{"formula": "wurtz-kesterite copper zinc silicon sulfide", "case": "under uniaxial strain of -1% in the [100] direction", "xc": "DFT-HSE06", "lattice constant a [Å]": 6.082, "lattice constant b [Å]": 6.424, "lattice constant c [Å]": 9.623, "density [g/cm³]": 3.973, "mean distance to the nearest neighbour [Å]": 2.201, "shortest distance from Cu to its first shell of neighbours [Å]": 2.300, "lab value": "Cu2ZnSiS4 (Pc): a = 6.134 Å (synchrotron powder X-ray diffraction, on the paper's own axes); unstrained Cu2ZnSiS4 (orthorhombic wurtz-stannite, Pmn21): density 3.94 g/cm³ (observed)"}
{"formula": "trigonal MnCo3Al2", "sg": "#164", "xc": "DFT (LDA)", "density of states within about 0.4 eV of the Fermi level [states/eV per atom]": 0.670, "spin polarisation near the Fermi level [%]": 54.35, "largest spin moment on one atom [μB]": 2.563}